First-principles data

[r2SCAN meta-GGA] Ba1 K1 Mn1 O6 U1 in P4/nmm, #129: density = 6.58 g/cm³, energy above competing phases = 25 meV/atom, cohesive energy = 5.75 eV/atom
[r²SCAN+rVV10] Ag1 Al1 Cd1 Mg1 Te4(110) in I-4, #82: surface energy = 0.65 J/m²
[r²SCAN+rVV10] ordered InSb0.25As0.25P0.5(010) in Pc, #7: surface energy = 0.61 J/m²
[r2SCAN meta-GGA] NiAs-type MgSe in P63/mmc: electronic permittivity by r2SCAN = 5.82; vs experiment: MgSe (rock-salt, Fm-3m): electronic permittivity 5.95
[r2SCAN meta-GGA] Ba3Tb6O11(O2) in P21/m, no spin: volume = 15.8 Å³ per atom
[r2SCAN meta-GGA] EuTiO3 in Pm-3m: formation energy = -3.45 eV per atom
[r2SCAN meta-GGA] Au3 Ni1 Pb4 Sc4 in P-43m, #215: bulk modulus = 90 GPa
[GW (G0W0@r²SCAN)] Ge15 O32 Pt1 in C2, #5, start: r²SCAN: theoretical band gap = 4.16 eV
[HSE06 hybrid DFT] Mg2 Se8 Sn3 in P213, #198: theoretical least direct gap = 1.54 eV
[r2SCAN meta-GGA] Al1 B4 Li2 in R-3m, #166: magnetic moment = 0.00 μB per atom
[r2SCAN meta-GGA] Cu1 Nb2 O6 in Pbcn, #60: volume = 11.3 Å³ per atom; vs experiment: volume 11.26 Å³/atom (diffraction)
[r²SCAN+rVV10] Bi2 In4 S9(001) in P21/m, #11: surface energy = 0.58 J/m²
[r²SCAN+rVV10] Lu2 Ni1 Sb2 in I-42d, #122: formation energy = -1.04 eV per atom
[HSE06, as a correction to r²SCAN+rVV10] Au2 O4 Zn1(001) in I41/amd, #141: ionisation energy by HSE06 = 8.22 eV, electron affinity by HSE06 at the most stable face = 5.63 eV
[r2SCAN meta-GGA] Al2 Au5 Mg2 Pd1 Zn2(01-14) in P-3m1, #164: surface energy = 0.90 J/m²
[HSE06+D3] Br1 O9 Pb2 Sb3 in R-3, #148: formation energy = -1.38 eV per atom